| Formula | Symmetry | Case | Theory | Result | measured |
|---|---|---|---|---|---|
| strontium fluoride (SrF2) | Fm-3m, #225 | cell parameters taken from BaF2 | GGA-PBEsol | theoretical band gap 5.94 eV | - |
| Cu3Au-type Pt3Ti | - | - | PET-OMat-S (machine-learned potential) | lowest optical phonon frequency at Γ (imaginary shown as negative) 100.9 cm^-1 | - |
| AsBaLi | P-6m2, #187 | - | GGA-PBEsol | lowest optical phonon frequency at Γ (imaginary shown as negative) 77.96 cm^-1; orientation-averaged phonon thermal conductivity at 300 K 3.274 W/m·K; in-plane (⊥ c) lattice thermal conductivity at 300 K 3.158 W/m·K; lattice thermal conductivity in the c direction at 300 K 3.506 W/m·K; directionally averaged lattice thermal conductivity at 300 K without isotope scattering 3.297 W/m·K | - |
| ordered Hf0.25Zr0.25Ti0.5N | P4mm, #99 | - | GGA-PBEsol | resistivity ρ at 300 K 25.1 μΩ-cm | - |
| CuRuTi2 | P4mm, #99 | - | PET-OMAD-S (machine-learned potential) | lowest optical phonon frequency at Γ (imaginary shown as negative) 151.0 cm^-1 | - |
| A15 SnV3 | Pm-3n, #223 | - | MACE-MPA-0 (machine-learned potential) | lowest optical phonon frequency at Γ (imaginary shown as negative) 24.63 cm^-1 | - |
| BInN2 | P-4m2, #115 | - | r²SCAN | theoretical band gap 1.12 eV | - |
| marcasite iron disulfide | - | - | GW (G0W0@LDA) | theoretical smallest direct gap 1.097 eV | - |
| Ag2Na | Fd-3m, #227 | (001) in-plane biaxial strain of +1.5% | GGA-PBE | average DOS within approximately ±0.2 eV of the Fermi level 0.275 states/eV per atom; strain energy per atom 2.046 meV atom⁻¹; ⟨σ∥⟩ (tension positive) 0.983 GPa | - |
| NiB | Cmcm | at 12 GPa | GGA-PBEsol | maximum distance from Ni to its first-shell neighbors 2.120 Å; ΔV/V -3.830 % | - |
| magnesium germanium nitride (MgGeN2) | R3m, #160 | (0001) in-plane biaxial strain of +1.5% | GGA-PBEsol | V/N 12.3 Å³ per atom | - |
| Ni3S2 | R32 | - | LDA | V/N 12.4 Å³ per atom | volume = 13.50 Å³/atom (diffraction) |
| antiperovskite potassium auride oxide | - | (001) in-plane biaxial strain of -0.5% | PBE0@PBE | theoretical smallest direct gap 2.645 eV | - |
| B2 RhAl | Pm-3m | at 1.5 GPa | GGA-PBEsol | elastic tensor component C44 123.4 GPa; isotropic Poisson ratio (VRH) 0.298; polycrystalline longitudinal elastic wave velocity vl 6.574 km/s; polycrystalline shear wave velocity 3.529 km/s; ΘD (elastic) 498.5 K | - |
| alpha-aluminum fluoride | R-3c, #167 | - | GGA-PBE | V/N 11.8 Å³ per atom | volume = 10.90 Å³/atom (diffraction) |
| B1 strontium selenide | - | under uniaxial strain of -1.6% in the [110] direction | revPBE | V/N 32.0 Å³ per atom | unstrained SrSe (Fm-3m): volume = 30.23 Å³/atom (diffraction) |